Calculated properties

Compound  Symmetry  Case  Theory  Remark  Result  experiment
NaScHf2O6  I-42m  at 16 GPa  optB86b-vdW  doubtful  electron effective mass 3.55 electron masses  -
B1 strontium monoxide  -  -  DFT-PBEsol  -  volume 16.9 Å³ per atom  volume = 14.99 Å³/atom (diffraction)
cubic Laves phase EuPd₂  -  -  DFT-PBE  -  largest spin moment on one atom 6.717 μB  ordered moment = 7 μB (single crystal, for Eu, magnetization)
Li2O  Fm-3m  -2% biaxial strain in the (111) plane  DFT-r2SCAN  -  energy relative to the unstrained cell 4.841 meV/atom; mean in-plane stress, positive in tension -4.724 GPa  -
W3MoS4Se4  Cm  +3% shear strain between [001] and [010]  PET-OMat-S+D3(BJ) (machine-learned potential)  -  energy relative to the unstrained cell 4.183 meV/atom; shear stress 2.386 GPa  -
ClMg₂P  R3m  -  PBE+D3  -  volume 25.3 Å³ per atom  -
AlRu₂Ta  P4/mmm  +5.4% [100]/[001] shear strain  DFT (LDA)  -  density of states within about 0.2 eV of the Fermi level 0.242 states/eV per atom; mean Fermi velocity 4.876 10⁵ m/s; energy relative to the unstrained cell 15.42 meV/atom; shear stress 6.402 GPa  -
HfN₂W  P3m1  with the lattice vectors of TiWN₂  DFT-PBE  -  density of states within about 0.2 eV of the Fermi level 0.219 states/eV per atom; mean Fermi velocity 2.583 10⁵ m/s  -
AsCu₆SbSe₈  Amm2  -  DFT-PBEsol  -  density of states within about 0.4 eV of the Fermi level 0.390 states/eV per atom  -
Sn3GeSi2N8  Pm  -1.5% biaxial strain in the (001) plane  HSE06@PBE  -  computed smallest direct gap 2.677 eV  -
α-nickel sulphide  -  -  DFT-PBE  -  volume 13.4 Å³ per atom  volume = 13.60 Å³/atom (diffraction)
zinc metasilicate  R32  (0001) in-plane biaxial strain of +2%, no out-of-plane cell relaxation  HSE06@PBE  -  computed smallest direct gap 5.323 eV  -
CsAlSiO4  P1  -  RPBE  doubtful: it includes the strain energy of another functional's geometry  energy relative to the Pna21 order 58.17 meV/atom  -
PtS2  P-3m1  +3% uniaxial strain along [1-100]  r²SCAN+rVV10  doubtful: it relaxed to a cell whose proportions differ from the given one's by over 8%  volume 18.7 Å³ per atom  unstrained PtS2 (P-3m1): volume = 18.26 Å³/atom (diffraction)
PbGe5  I-4m2  -  revTPSS  -  volume 26.0 Å³ per atom  -
B2 CoFe  -  -  DFT-r2SCAN  doubtful: it includes the strain energy of another functional's geometry  formation energy -0.23 eV per atom  -
L1₁-ordered CuPt  -  -  DFT-PBEsol  -  lattice constant a 2.696 Å; lattice constant c 12.77 Å; density 16.03 g/cm³; mean distance to the nearest neighbour 2.637 Å  a = 2.7, c = 12.9 Å (L1_1 (rhombohedral, ordered)); CuPt (hongshiite, R-3m): density = 15.63 g/cm³
Ge₂HfO₈Sn  P4̄m2  -  MACE-MPA-0 (machine-learned potential)  -  lowest optical phonon at the zone centre (negative if imaginary) -55.16 cm⁻¹  -
AgMgTiTl  F4̄3m  -  DFT-PBE  -  formation energy 0.06 eV per atom  -
cadmium monosulfide  P6₃mc  -  DFT-r2SCAN  -  computed smallest direct gap 1.533 eV  CdS (sphalerite, F-43m): band gap = 2.42 eV (298 K)
ordered Sn₀.₃₇₅Si₀.₁₂₅Ge₀.₅  P3m1  +1% isotropic strain within the (0001) plane  PBE+D3+SOC  -  density of states within about 0.2 eV of the Fermi level 0.082 states/eV per atom  -
α-germanium(II) selenide  Pnma  -  rev-vdW-DF2  doubtful  lattice constant b 3.864 Å; lattice constant c 4.423 Å; mean distance from the Se site to its 3 nearest neighbours 2.582 Å  a = 10.818, b = 3.833, c = 4.388 Å (powder XRD, on the paper's own axes)
AlB₂P₃  P6̄m2  -  PBE+D3(BJ)  -  volume 15.4 Å³ per atom  -
titanium(IV) oxide  P3₁21  with the lattice vectors of SnO₂  DFT-PBE  -  static dielectric constant 8.5  unstrained TiO2 (rutile, P42/mnm): static permittivity = 173 (single crystal, along the principal crystal axis)